First-principles data

According to PBE+D3(BJ), W3MoSe6Te2 (Pmm2) (-1% uniaxial strain along [001]) has a unit cell dimension a of 3.342 Å, a cell length b of 13.11 Å, a lattice constant c of 5.711 Å, a theoretical density of 9.132 g/cc, a ⟨dNN⟩ of 2.561 Å and a shortest W–neighbor distance in the first coordination shell of 2.525 Å. According to DFT-PBE, Hf1 O6 Ru1 Sr2 (I4/m, No. 87) has a unit cell dimension a of 5.687 Å, a lattice constant c of 8.127 Å, a theoretical density of 6.960 g/cc and a ⟨dNN⟩ of 2.137 Å. According to DFT-PBE, Mg2Cd3SeTe4 (Cm) (-1.5% uniaxial strain along [010]) has a unit cell dimension a of 23.87 Å, a cell length b of 4.522 Å, a lattice constant c of 6.510 Å, a theoretical density of 4.791 g/cc, a ⟨dNN⟩ of 2.757 Å and a shortest Cd–neighbor distance in the first coordination shell of 2.711 Å. According to DFT-PBEsol, C5 Si4 Sn1 (P3m1, No. 156) (-0.75% biaxial strain parallel to (0001)) has a unit cell dimension a of 3.155 Å, a lattice constant c of 13.09 Å, a theoretical density of 4.283 g/cc, a ⟨dNN⟩ of 1.901 Å, a shortest Sn–neighbor distance in the first coordination shell of 2.045 Å and a longest center-to-vertex distance in the Sn coordination polyhedron of 2.185 Å. At the DFT-PBE level, ErCo2BP (Cmcm) shows a unit cell dimension a of 3.719 Å, a cell length b of 10.41 Å and a lattice constant c of 6.645 Å. In experiments on TaAl3 (I4/mmm) at ambient pressure, a = 3.841, c = 8.54 Å and the density is 7.02 g/cm³ (298 K). At the DFT-PBEsol level, D022 TaAl3 (8 GPa) shows a unit cell dimension a of 3.762 Å, a lattice constant c of 8.346 Å, a theoretical density of 7.362 g/cc, a ⟨dNN⟩ of 2.660 Å, a shortest Ta–neighbor distance in the first coordination shell of 2.660 Å and a longest center-to-vertex distance in the Ta coordination polyhedron of 2.809 Å. At the DFT-PBE level, Ge3 Pb2 Si1 (P3m1, No. 156) shows a unit cell dimension a of 4.333 Å, a lattice constant c of 10.82 Å, a theoretical density of 6.234 g/cc, a ⟨dNN⟩ of 2.627 Å, a shortest Pb–neighbor distance in the first coordination shell of 2.719 Å and a longest center-to-vertex distance in the Pb coordination polyhedron of 2.758 Å. At the DFT-PBEsol level, Hf1 O4 Zr1 (P-4m2, No. 115) (+1% biaxial strain parallel to (001)) shows a unit cell dimension a of 3.605 Å, a lattice constant c of 5.134 Å, a theoretical density of 8.306 g/cc, a ⟨dNN⟩ of 2.077 Å, a shortest Zr–neighbor distance in the first coordination shell of 2.082 Å and a longest center-to-vertex distance in the Zr coordination polyhedron of 2.082 Å. In experiments on CsF (Fm-3m), a = 6.01 Å (rock-salt, 298 K) and the density is 4.638 g/cm³ (NaCl structure, 298 K, X-ray density, X-ray diffraction). At the DFT-PBE level, rock-salt CsF (Fm-3m, No. 225) shows a unit cell dimension a of 6.117 Å, a theoretical density of 4.409 g/cc and a ⟨dNN⟩ of 3.058 Å. In experiments on Li1 Mn1 Nb1 O4 (P4322), a = 6.186, c = 8.531 Å (powder, X-ray diffraction). At the DFT-PBE level, Li1 Mn1 Nb1 O4 (P4322, No. 95) shows a unit cell dimension a of 6.154 Å, a lattice constant c of 8.695 Å, a theoretical density of 4.413 g/cc and a ⟨dNN⟩ of 1.942 Å. At the PBE+D3(BJ) level, Mo2PS2 (R-3m) (at 4.5 GPa) shows a unit cell dimension a of 3.090 Å, a lattice constant c of 27.14 Å, a theoretical density of 6.371 g/cc, a ⟨dNN⟩ of 2.384 Å, a shortest S–neighbor distance in the first coordination shell of 2.344 Å and a longest center-to-vertex distance in the S coordination polyhedron of 2.344 Å. As measured, EuB4O7 (Pmn21) has a = 10.731, b = 4.435, c = 4.24 Å (diffraction, on the paper's own axes). At the PBE+U level, EuB4O7 (Pmn21) shows a unit cell dimension a of 10.85 Å, a cell length b of 4.476 Å and a lattice constant c of 4.284 Å. At the DFT-PBE level, InAl2GaO6 (Cm) shows a unit cell dimension a of 12.63 Å, a cell length b of 3.111 Å, a lattice constant c of 5.890 Å, a theoretical density of 4.912 g/cc, a ⟨dNN⟩ of 1.840 Å and a β angle of the conventional unit cell of 102.4 deg. At the DFT-PBEsol level, Cr1 O4 W1 (P-421m, No. 113) (+3% biaxial strain parallel to (110)) shows a unit cell dimension a of 4.735 Å, a lattice constant c of 5.703 Å, a theoretical density of 7.794 g/cc, a ⟨dNN⟩ of 1.932 Å, a shortest O–neighbor distance in the first coordination shell of 1.881 Å and a longest center-to-vertex distance in the O coordination polyhedron of 2.121 Å. According to DFT-PBEsol, Ni3Cu3Sn2 (P-6m2) has a unit cell dimension a of 5.345 Å, a lattice constant c of 4.223 Å, a theoretical density of 9.601 g/cc, a ⟨dNN⟩ of 2.561 Å, a shortest Sn–neighbor distance in the first coordination shell of 2.639 Å and a longest center-to-vertex distance in the Sn coordination polyhedron of 2.680 Å. According to PBE+U, Ca1 Fe1 O5 Tb2 (I4/mcm, No. 140) has a unit cell dimension a of 6.488 Å and a lattice constant c of 11.42 Å. At the DFT-PBEsol level, Ag1 Cu2 Sn1 (Amm2, No. 38) (-1% biaxial strain parallel to (100)) shows a unit cell dimension a of 4.422 Å, a cell length b of 5.607 Å, a lattice constant c of 9.859 Å, a theoretical density of 9.611 g/cc, a ⟨dNN⟩ of 2.687 Å and a shortest Ag–neighbor distance in the first coordination shell of 2.694 Å. According to DFT-PBEsol, RuMoCN (P-6m2) (at 6 GPa) has a unit cell dimension a of 2.849 Å, a lattice constant c of 11.05 Å, a theoretical density of 9.541 g/cc, a ⟨dNN⟩ of 2.122 Å, a shortest N–neighbor distance in the first coordination shell of 2.109 Å and a longest center-to-vertex distance in the N coordination polyhedron of 2.196 Å. At the PBE+D3(BJ) level, Bi1 Sb1 Se1 Te2 (Cm, No. 8) (-2% biaxial strain parallel to (001)) shows a unit cell dimension a of 19.52 Å, a cell length b of 4.164 Å, a lattice constant c of 7.467 Å, a theoretical density of 7.327 g/cc, a ⟨dNN⟩ of 2.939 Å and a shortest Se–neighbor distance in the first coordination shell of 2.826 Å. At the DFT-PBEsol level, MgScGaO4 (R3m) shows a unit cell dimension a of 3.299 Å, a lattice constant c of 25.05 Å, a theoretical density of 4.283 g/cc and a ⟨dNN⟩ of 1.971 Å. According to DFT-PBEsol, Mg1 O6 Sn2 Zn1 (Pm, No. 6) ([010] axis strained uniaxially by +0.5%) has a unit cell dimension a of 7.032 Å, a cell length b of 3.434 Å, a lattice constant c of 9.796 Å, a theoretical density of 5.947 g/cc, a ⟨dNN⟩ of 2.035 Å and a shortest O–neighbor distance in the first coordination shell of 2.007 Å. At the DFT-r2SCAN level, Al3 O6 Sc1 (Cm, No. 8) (+1.2% biaxial strain parallel to (100)) shows a unit cell dimension a of 12.05 Å, a cell length b of 3.053 Å, a lattice constant c of 5.824 Å, a theoretical density of 3.539 g/cc, a ⟨dNN⟩ of 1.816 Å and a shortest Al–neighbor distance in the first coordination shell of 1.759 Å. Experimentally, Cr2 Mn1 O4 (cubic, Fd-3m) has a density of 4.97 g/cm³ (293 K). At the DFT-PBEsol level, Cr2 Mn1 O4 (F-43m, No. 216) shows a unit cell dimension a of 8.360 Å, a theoretical density of 5.068 g/cc, a ⟨dNN⟩ of 1.987 Å, a shortest O–neighbor distance in the first coordination shell of 1.984 Å and a longest center-to-vertex distance in the O coordination polyhedron of 2.003 Å. At the DFT-PBEsol level, Co1 Fe2 Ni2 (R-3m, No. 166) (+1.5% biaxial strain parallel to (0001)) shows a unit cell dimension a of 2.499 Å, a lattice constant c of 30.37 Å, a theoretical density of 8.736 g/cc, a ⟨dNN⟩ of 2.466 Å, a shortest Fe–neighbor distance in the first coordination shell of 2.474 Å and a longest center-to-vertex distance in the Fe coordination polyhedron of 2.563 Å. Experiment gives AlN (P63mc) a = 3.11, c = 4.975 Å (hcp) and a density of 3.25 g/cm³ (hexagonal, 293 K). According to DFT-PBE, wurtzite AlN (P63mc, No. 186) has a unit cell dimension a of 3.130 Å, a lattice constant c of 5.018 Å, a theoretical density of 3.197 g/cc and a ⟨dNN⟩ of 1.903 Å. In the lab, Al1 Bi1 O3 (perovskite, R3c) at ambient pressure shows a density of 8.201 g/cm³ (from unit-cell volume). According to DFT-PBEsol, Al1 Bi1 O3 (R3m, No. 160) (2.5 GPa) has a unit cell dimension a of 5.327 Å, a lattice constant c of 6.653 Å, a theoretical density of 8.653 g/cc and a ⟨dNN⟩ of 1.941 Å. At the DFT-PBEsol level, Au2 Ga1 Gd2 P1 (P-6m2, No. 187) (6 GPa) shows a unit cell dimension a of 4.278 Å, a lattice constant c of 7.318 Å, a theoretical density of 11.58 g/cc, a ⟨dNN⟩ of 2.666 Å, a shortest Ga–neighbor distance in the first coordination shell of 2.470 Å and a longest center-to-vertex distance in the Ga coordination polyhedron of 2.470 Å. At the DFT-PBE level, HoY2Mn8Ge6 (Fmmm) shows a unit cell dimension a of 5.465 Å, a cell length b of 9.531 Å and a lattice constant c of 21.60 Å. At the DFT-PBEsol level, Au2 Cu1 Sn1 (F-43m, No. 216) (1.5 GPa) shows a unit cell dimension a of 6.500 Å, a theoretical density of 13.94 g/cc, a ⟨dNN⟩ of 2.815 Å and an average of the 8 shortest interatomic distances from the Au site of 2.815 Å. According to DFT-r2SCAN, Mo2 W1 (P-3m1, No. 164) (+1% biaxial strain parallel to (0001)) has a unit cell dimension a of 4.516 Å, a lattice constant c of 2.714 Å, a theoretical density of 13.01 g/cc, a ⟨dNN⟩ of 2.714 Å, a shortest W–neighbor distance in the first coordination shell of 2.714 Å and a longest center-to-vertex distance in the W coordination polyhedron of 2.762 Å. At the PBE+U level, Cr1 F6 Li1 Pb1 (P-31c, No. 163) shows a unit cell dimension a of 5.300 Å and a lattice constant c of 10.62 Å. At the DFT-PBEsol level, N4 Nb3 Ta1 (Pmm2, No. 25) (-1.5% biaxial strain parallel to (001)) shows a unit cell dimension a of 2.911 Å, a cell length b of 5.435 Å, a lattice constant c of 5.168 Å, a theoretical density of 10.47 g/cc, a ⟨dNN⟩ of 2.171 Å and a shortest Nb–neighbor distance in the first coordination shell of 2.170 Å.